{"formula": "Al2Ga2P2AsSb", "sg": "C2", "case": "1/1 superlattice", "xc": "DFT-r2SCAN", "calculated electronic band gap [eV]": 1.28}
{"formula": "MoSeTe", "case": "two-dimensional (2D) nanosheet, 180°-twisted bilayer with Te in the hollow position", "xc": "DFT (LDA)", "calculated electronic band gap [eV]": 0.79}
{"formula": "cubic potassium metaniobate", "xc": "HSE06@PBE", "calculated electronic band gap [eV]": 3.31}
{"formula": "2H-WSe2", "sg": "P63/mmc", "expt.": "band gap 1.2 eV (2H)", "xc": "GW (G0W0@LDA)", "remark": "doubtful", "calculated electronic band gap [eV]": 1.20}
{"formula": "KTlPb2I6", "sg": "Amm2", "case": "1 + 1 superlattice", "xc": "MS2", "calculated electronic band gap [eV]": 2.48}
{"formula": "CoPtNi", "sg": "Imm2", "xc": "DFT (LDA)", "calculated electronic band gap [eV]": 0.00}
{"formula": "LiLaCdSb2 (lithium lanthanum cadmium antimonide)", "sg": "Pmmm", "xc": "DFT-PBEsol", "calculated electronic band gap [eV]": 0.00}
{"formula": "NaLiTi4O6 (sodium lithium titanium oxide)", "sg": "P-3m1", "case": "2/2 superlattice", "xc": "revPBE", "calculated electronic band gap [eV]": 0.00}